Formula & Symmetry & System & expt. & Functional & Remark & Result \\
\hline
As4BeSi2Zn & C2 & - & - & GGA-PBEsol & - & volume 20.1 A^3/atom \\
AuBa & Pnma & Zn_Au defect, 1 out of 16 & - & HSE & - & DOS near EF (about ±0.4 eV) 0.566 states/eV per atom \\
PdS8Ti4 & C2/m & Br_S defect (site 1 of 3), 1 out of 16 & - & r²SCAN & - & lattice parameter a 11.95 Å; b 6.868 Å; c-axis lattice parameter 8.614 Å; average bond length at the dopant site (4 nearest neighbors) 2.731 Å; per-atom volume change ΔV/V0 2.066 % \\
CaF2 & Fm-3m & O_F defect, O doping level: 3.12% & - & sX-LDA & - & net μ_spin per cell 1 Bohr magnetons; maximum site-projected spin moment 0.887 Bohr magnetons \\
ordered MgS0.8Se0.2 & I4/mmm & Ca_Mg defect (next to 2 S and 4 Se), 1 out of 25 & - & evGW0@r2SCAN & - & calculated maximum gap around the Fermi energy 4.258 eV; calculated ε(lowest unoccupied) − ε(highest occupied) 4.258 eV \\
ordered AgBr0.75I0.25 & I-42m & Vac_Br^{0} defect (site 1 of 2), relative to the pure elements, supercell of 32 atoms & - & GGA-PBEsol & - & energy of formation 2.50 eV \\
Ir & - & (0001) film, ca. 13 Å thick, outermost iridium exchanged for ruthenium & - & HISS+SOC & - & calculated band gap 0.00 eV \\
Ca3PtZn3 & P-1 & Ag_Pt defect, 1 out of 4 & - & vdW-DF2 & - & DOS near EF (about ±0.4 eV) 0.645 states/eV per atom \\
AuCsH3 & I4/mmm & Ba_Cs defect, 1 out of 6 & - & HSE & - & calculated maximum gap around the Fermi energy 2.620 eV; calculated ε(lowest unoccupied) − ε(highest occupied) 0.000 eV \\
Mg3Hf3Zr & P63/m & (0001) surface, 4.9 Å film & - & r²SCAN & - & E_vac − EF 3.85 eV \\
Ca6SnZn5 & Immm & - & - & r2SCAN+D3(BJ) & - & formation enthalpy -0.33 eV per atom \\
Al5MgPt & P4/mmm & Mg_Pt^{0} defect, relative to the pure elements, supercell of 28 atoms & - & r²SCAN & - & energy of formation 4.68 eV \\
AlGaPt2Sr & I-4m2 & (100)-oriented surface, 10.5 Å thick layer & - & WC & - & DOS near EF (about ±0.2 eV) 0.465 states/eV per atom \\
Co2GaIr & F-43m & (110)-oriented surface, 4.1 Å thick layer & - & HSE & doubtful: it includes the strain energy of another functional's geometry & surface energy γ 1.56 J/m2 \\
L1₂-ordered AgPt3 & - & Pb_Ag defect, 1 out of 8 & - & HSE & doubtful: it includes the strain energy of another functional's geometry & energy of substitution -0.46 eV \\
GaMg8 & I4/mmm & (001)-oriented surface, 6.6 Å thick layer & - & SOGGA & - & E_vac − EF 3.53 eV \\
GeMo & P213 & - & - & GGA-PBEsol & - & volume 15.1 A^3/atom \\
ordered Mg0.8Zn0.2In & P-1 & (001)-oriented surface, 13.5 Å thick layer & - & GGA-PBEsol & doubtful & DOS near EF (about ±0.2 eV) 0.419 states/eV per atom \\
CCsNSe & Pnma & (010)-oriented surface, 6.3 Å thick layer & - & HSE12 & - & calculated band gap 4.97 eV \\
M'-O4TaY & - & - & optical gap 5.1 eV (at an unstated temperature, from absorption and luminescence, on a powder) & B1WC & - & calculated maximum gap around the Fermi energy 5.560 eV; calculated ε(lowest unoccupied) − ε(highest occupied) 5.560 eV \\
Ca2YZn3 & P4/mmm & (110)-oriented surface, 7.6 Å thick layer & - & LDA & doubtful: it includes the strain energy of another functional's geometry & surface energy γ 0.97 J/m2 \\
Ca12GaAu15 & R-3 & - & - & r2SCAN-L & - & DOS near EF (about ±0.4 eV) 0.452 states/eV per atom \\
C2CoLa & Cc & - & - & r²SCAN & - & lattice parameter a 5.464 Å; b 5.465 Å; c-axis lattice parameter 7.403 Å; volumetric mass density 6.823 g/cc; average nearest-neighbor distance 1.855 Å; lattice angle β of the conventional cell 102.3 ° \\
ordered W0.5Mo0.5 & Amm2 & Mo_W^{0} defect (site 3 of 3), simulation box of 36 atoms & - & HSE12 & - & DOS near EF (about ±0.4 eV) 0.365 states/eV per atom \\